Simulation summary

Calculations on HfWTi2O8 (Pm) (-3% uniaxial strain along [100]) with DFT-r2SCAN yield a mean atomic volume of 11.1 Å³ per atom.

With PET-OMat-S (machine-learned potential), we obtain for Fe (Fm-3m) an isotropic shear modulus μ (Hill approximation) of 99.70 GPa, a Young's modulus (Voigt–Reuss–Hill average) of 228.5 GPa, an elastic modulus C11 of 167.3 GPa, an elastic modulus C12 of 77.62 GPa, an elastic modulus C44 of 168.8 GPa and a Hill-averaged Poisson ratio of 0.146. As measured, Fe (α, Im-3m) has a Poisson's ratio of 0.28 (293 K). As measured, Fe (α, bcc, Im-3m) has a shear modulus of 84 GPa and a Young's modulus of 207 GPa (298 K).

Calculations on zinc-blende SiGe (F-43m) with HSE03 yield a calculated minimum direct band gap of 2.415 eV.

With vdW-DF-C09, we obtain for Cu2ClBr (P3m1) a calculated electronic band gap of 0.87 eV.

Calculations on InAlSe3 (P6_3/mmc) with DFT-PBE yield a bulk modulus of 59 GPa.

Calculations on CoCuAl2 (P4/mmm) with PET-OMat-S (machine-learned potential) yield a formation energy of -0.41 eV atom⁻¹.

Calculations on Ca3ZnO4 (Pm-3m) with MACE-MPA-0+D3(BJ) (machine-learned potential) yield a bulk modulus of 124 GPa.

With DFT (LDA), we obtain for a nanosheet of Si3H a calculated minimum direct band gap of 1.383 eV.

With DFT-PBE, we obtain for In2GaAlSb4 (Pm) a calculated electronic band gap of 0.00 eV.

Calculations on a nanosheet of HfZrSnSe6 (+3% biaxial strain in its plane) with DFT-PBE yield a calculated minimum direct band gap of 0.928 eV.

Calculations on ZnSb2 (Pa-3) with DFT (LDA) yield a lowest optical phonon frequency at Γ (imaginary shown as negative) of 36.23 cm⁻¹.

With DFT-PBEsol, we obtain for TaV3O8 (Cmmm) (+0.8% biaxial strain in the (100) plane) a distance from tantalum to the furthest atom in its first coordination sphere of 1.997 angstrom and a (100) out-of-plane strain of -0.294 %.

Calculations on Ba2TiTaO6 (P4/mmm) (+0.8% uniaxial strain along [001]) with PET-OMat-S (machine-learned potential) yield a mean atomic volume of 13.8 Å³ per atom.

With MACE-MPA-0 (machine-learned potential), we obtain for Ruddlesden-Popper Ba2SnO4 (I4/mmm) a mean atomic volume of 17.0 Å³ per atom. Experimentally, it has a volume of 16.17 Å³/atom (diffraction).

With DFT-r2SCAN, we obtain for LuSiGeTaO8 (I-4m2) a calculated minimum direct band gap of 4.014 eV.

With PET-OMAD-S+D3(BJ) (machine-learned potential), we obtain for InSbS3 (C2/m) (remark: without LO-TO splitting) a top zone-centre optical mode of 342 cm⁻¹.

With DFT-PBEsol, we obtain for a nanosheet of Ge2PBr an ionisation energy of 5.38 eV.

Calculations on Fe3RuPtNi (P4mm) with DFT-PBEsol (remark: not the ground state) yield a density of states within about 0.2 eV of the Fermi energy of 1.313 states/eV per atom, a near-E_F spin polarization of -27.78 % and a largest atomic spin magnetic moment of 2.734 μ_B.

With SevenNet-0 (machine-learned potential), we obtain for Ni2Cu5 (R-3m) (+1.2% biaxial strain in the (0001) plane) a strain energy per atom of 2.254 meV per atom and an average in-plane stress (tensile positive) of 2.574 GPa.

Calculations on WMoS3Se (P3m1) (+2.4% biaxial strain in the (0001) plane) with GW (G₀W₀@PBE) yield a calculated electronic band gap of 0.98 eV.

Calculations on gold (Au) (I4/mmm) with PBEsol+SOC yield a density of states within about 0.2 eV of the Fermi energy of 0.290 states/eV per atom and a mean carrier speed at the Fermi energy of 13.38 10⁵ m/s.

Calculations on a nanosheet of indium(II) selenide (InSe) (+2.4% uniaxial strain in its plane, at right angles to a shortest lattice vector) with PET-OMAD-S (machine-learned potential) yield a strain energy per atom of 2.802 meV per atom and a uniaxial membrane stress (negative in compression) of 1.071 N/m.

With r²SCAN+rVV10, we obtain for Nb2W2Mo3 (R3m) (remark: doubtful: it includes the strain energy of another functional's geometry) a formation energy of 0.39 eV atom⁻¹.

Calculations on AgAuReCl6 (R3) with rev-vdW-DF2 yield a unit cell dimension a of 6.467 angstrom, a unit-cell parameter c of 17.05 angstrom, a mass per unit volume of 5.676 g cm⁻³ and an avg. NN distance r_NN of 2.401 angstrom.